| crystal | space group | case | theory | remark | theoretical band gap [eV] | experimental value |
|---|---|---|---|---|---|---|
| KRbCrH5 | Pmmm | - | hybrid DFT (HSE06) | not the ground state | 3.15 | - |
| Ga3AlN4 | I-42m | -1.5% uniaxial strain along [001] | DFT (PBEsol) | - | 2.31 | Ga3AlN4 (alloy, P63mc): band gap = 3.95 eV (film, 106 nm, 300 K, spectroscopic ellipsometry) |
| LiY2AuO2Te2 | No. 115 | +2.4% [100] uniaxial strain | HISS | - | 1.65 | - |
| Rb2NaInF6 | No. 225 | - | DD-PBE0 | - | 11.19 | - |
| Hf3C2N | No. 164 | - | hybrid DFT (HSE06) | - | 0.00 | - |
| HfCuGa | No. 71 | - | EV93 | - | 0.00 | - |
| SrBiPO6 | No. 149 | in the BaBiPO6 lattice | hybrid DFT (HSE06) | - | 2.87 | - |
| TeO3 | R-3c | -3% biaxial strain in the (0001) plane | hybrid DFT (HSE06) | - | 3.13 | unstrained TeO3 (R-3c): band gap = 3.1 eV (reanalysis of a published diffuse reflectance spectrum) |
| NiCuAl | Imma | on the lattice of TiCuAl | hybrid DFT (HSE06) | - | 0.00 | - |
| InAl5N4As2 | No. 146 | (0001) in-plane biaxial strain of +2.4% | hybrid DFT (HSE06) | - | 1.59 | - |
| ZrGaAl2 | I4/mmm | at 5 GPa | hybrid DFT (HSE06) | - | 0.00 | - |
| MgSn2S3 | No. 164 | - | hybrid DFT (HSE06) | - | 0.24 | - |
| wurtzite beryllium selenide | - | - | DD-r2SCANH | - | 4.63 | BeSe (F-43m): band gap = 4.2 eV |
| TiHfSSe3 | No. 156 | under an applied pressure of 0.5 GPa | DFT (PBEsol) | - | 0.00 | - |
| Mg3Hf2ZrO9 | No. 65 | - | rVV10 | - | 0.77 | - |
| KSe (dipotassium diselenide) | No. 187 | in the RbSe lattice | DFT (r2SCAN) | - | 0.99 | - |
| Cu2TiAs2 | No. 164 | in the Cu2HfAs2 lattice | PBEsol+DMFT | - | 0.00 | - |
| YWN3 | No. 11 | - | DD-RSH-CAM | - | 2.68 | - |
| 2H-BaNiO3 | P63/mmc | +2% biaxial strain in the (0001) plane | hybrid DFT (HSE06) | - | 3.22 | - |
| ZrRh2Li | No. 123 | shear strain of +1.2% between the [110] and [001] directions | hybrid DFT (HSE06) | - | 0.00 | - |
| SrYSi4 | I-4m2 | on the lattice of SrYAl4 | WC | - | 0.00 | - |
| cubic aluminum antimonide | - | -3.6% biaxial (001) strain at constant perpendicular cell length | DFT (r2SCAN) | - | 1.23 | unstrained AlSb (sphalerite, F-43m): band gap = 1.6 eV (298 K) |
| ZrTaSn2S8 | No. 12 | - | HSE12s+SOC | - | 0.00 | - |
| KNa2Au3SbP | No. 160 | - | MS2 | - | 0.30 | - |
| Ba2AgO2F | No. 166 | - | DFT (r2SCAN) | - | 3.06 | - |
| Lu2S3 (lutetium sulfide) | No. 62 | in the Sb2S3 lattice | DSH | - | 3.12 | unstrained Lu2S3 (R-3c): band gap = 3.2 eV |
| Mg2CdZnO4 | No. 160 | +1% [0001] uniaxial strain | hybrid DFT (HSE06) | - | 3.00 | - |
| ZrSiO4 | Pnc2 | on the lattice of TiSiO4 | HISS+SOC | - | 6.81 | unstrained ZrSiO4 (I41/amd): band gap = 7.1 eV (estimate from synchrotron-excited luminescence spectra) |
| Y2AgAuTe | P-6m2 | at 3 GPa | hybrid DFT (HSE06) | - | 0.00 | - |
| Na2YScSeS3 | No. 6 | - | PBEsol+SOC | - | 1.61 | - |
| Nb5Mo | Cmmm | -1.2% uniaxial strain along [010] | hybrid DFT (HSE06) | - | 0.00 | - |
| Ta2ZrN3 | No. 46 | - | DFT (r2SCAN) | - | 0.00 | - |